First-principles data

ZrSiS (P4/nmm, No. 129) was studied in DFT-PBEsol, where its V/N equals 16.6 Å³/atom. Measurements on it find a volume of 16.86 Å³/atom (diffraction).

Within DFT-PBE, Na2Ti3O7 (sodium titanium oxide) (P21/m, No. 11) is found to have a V/N of 12.4 Å³/atom. Experimentally, it has a volume of 12.16 Å³/atom (diffraction).

blue gold (AuIn2) was studied in PBEsol, at 300 K with vibrations, on the crystal relaxed again in that, where its V/N equals 23.7 Å³/atom. Experimentally, it has a volume of 22.91 Å³/atom (diffraction).

Re2P (rhenium phosphide) (Pnma, No. 62) was studied in DFT-PBEsol, where its V/N equals 13.5 Å³/atom. Measurements on Re2P (Pnma) find a volume of 13.62 Å³/atom (diffraction).

Within PET-OMat (a learned potential that was trained on PBE), at its own relaxed structure and not DFT's, CoP3 (cobalt phosphide) (Im-3, No. 204) is found to have a V/N of 14.4 Å³/atom. In the lab, it shows a volume of 14.33 Å³/atom (diffraction).

KVO3 (potassium vanadium oxide) (Pbcm, No. 57) was studied in revPBE+D3, where its V/N equals 16.1 Å³/atom. In the lab, KVO3 (Pbcm) shows a volume of 15.87 Å³/atom (diffraction).

the Y-Ga compound YGa2 (P6/mmm, No. 191) was studied in r²SCAN+rVV10, where its V/N equals 20.6 Å³/atom. Measurements on it find a volume of 21.05 Å³/atom (diffraction).

Within BEEF-vdW, Tl2SnS3 (thallium tin sulfide) (C2/m, No. 12) is found to have a V/N of 30.5 Å³/atom. As measured, it has a volume of 27.15 Å³/atom (diffraction).

Within MACE-MPA-0 (a learned potential that was trained on PBE), at its own relaxed structure and not DFT's, cotunnite-type BaI2 is found to have a V/N of 44.3 Å³/atom. Measurements on it find a volume of 42.18 Å³/atom (diffraction).

TaFe2 (P63/mmc) was studied in PBE+D3, where its V/N equals 12.5 Å³/atom.

TlPbI3 (thallium lead iodide) (Cmcm, No. 63) was studied in HSEsol, where its V/N equals 40.2 Å³/atom. Measurements on it find a volume of 40.81 Å³/atom (diffraction).

Within r²SCAN0, ZnBr2 (I41/acd) is found to have a V/N of 31.3 Å³/atom. In experiments on it, the volume is 29.42 Å³/atom (diffraction).

Within vdW-DF3-opt2, D03 Fe3Al is found to have a V/N of 11.5 Å³/atom.

calcite CaCO3 (R-3c, No. 167) was studied in rev-vdW-DF2, where its V/N equals 12.3 Å³/atom. In experiments on it, the volume is 12.25 Å³/atom (295 K, diffraction).

TlBiTe2 (R-3m) was studied in r²SCAN+D3, where its V/N equals 34.8 Å³/atom.

Within DFT-PBE, rock-salt RbBr (Fm-3m, No. 225) is found to have a V/N of 43.2 Å³/atom. In the lab, it shows a volume of 40.65 Å³/atom (diffraction).

Within PBE+D3, SmRh2 (Fd-3m) is found to have a V/N of 17.8 Å³/atom. As measured, it has a volume of 17.61 Å³/atom (diffraction).

rhombohedral Sb (R-3m, No. 166) was studied in revPBE+D3, where its V/N equals 28.8 Å³/atom. In experiments on Sb (R-3m), the volume is 30.20 Å³/atom (diffraction).

BaCoF4 (barium cobalt fluoride) (Cmc21, No. 36) was studied in revPBE+D3, where its V/N equals 15.6 Å³/atom. Measurements on it find a volume of 15.02 Å³/atom (diffraction).

Within optB88-vdW, sulvanite Cu3NbSe4 is found to have a V/N of 22.9 Å³/atom.

Within DFT-PBEsol, Zn2MoO4(SeO3) (P21, No. 4) is found to have a V/N of 13.9 Å³/atom. In experiments on Zn2MoO4(SeO3) (P21), the volume is 13.87 Å³/atom (293 K, diffraction).

Within vdW-DF2, cubic ZnTe is found to have a V/N of 32.2 Å³/atom. Experiment gives it a volume of 28.22 Å³/atom (diffraction).

Na2B8O13 (P21/c, No. 14) was studied in DFT-HSE06, where its V/N equals 10.9 Å³/atom. As measured, it has a volume of 10.47 Å³/atom (diffraction).

Tl2O (thallium oxide) (R-3m, No. 166) was studied in PBE+D3, where its V/N equals 23.2 Å³/atom. Experimentally, it has a volume of 22.51 Å³/atom (diffraction).